First-principles data

LDA run on YV2CoH6 in Amm2 finished: E_form = -0.3 eV per atom
PBEsol run on Li3NbS4 in P-43m finished: Hill shear modulus = 6.49 GPa, VRH Young's modulus = 16.35 GPa, C11 = 31.30 GPa, C12 = 1.42 GPa, C44 = 3.42 GPa
PBE+U run on CuFeF3 in P21/c finished: net magnetization = 0.0 Bohr magnetons per atom
PBEsol run on Fe2SiO4 spinel finished: V/N = 10 Å³/atom; vs measured: volume = 9.98 Å³/atom (296 K, diffraction)
PBE run on Cs2CuAsBr6 in P4/mmm (remark: doubtful) finished: D(E) averaged from about 0.2 eV below to about 0.2 eV above E_F = 0.172 states/eV per atom
PBE run on ScAlIn2O6 in R3, -4.5% axial strain in the [0001] direction (remark: doubtful) finished: directionally averaged hole effective mass (harmonic mean) = 3.095 mₑ
GFN1-xTB (tight binding) run on Sn2Si5Ge7 in Imm2, Imm2 order with 48% unlike pairs finished: V/N = 24 Å³/atom
optB88-vdW run on Sn3SiGe4 in P3m1, -3.6% biaxial strain in the (11-20) plane finished: V/N = 27 Å³/atom
PBE run on Mg2RuO4 in Cmce (remark: doubtful: the run may have ended in a false, metastable or unconverged electronic or spin state) finished: net magnetization = 0.0 Bohr magnetons per atom
LDA run on BaCaSn2O6 in P4/mmm finished: bulk modulus = 170 GPa
r2SCAN+D3(BJ) run on Cs3NbO8 in I-42m, in the Rb3NbO8 lattice finished: average high-frequency dielectric constant = 3.084, isotropically averaged refractive index n(λ → ∞) = 1.756, refractive index difference n_e − n_o = 0.013
PBE run on ordered Zn0.75Hg0.25Se in Pm finished: directionally averaged hole effective mass (harmonic mean) = 0.177 mₑ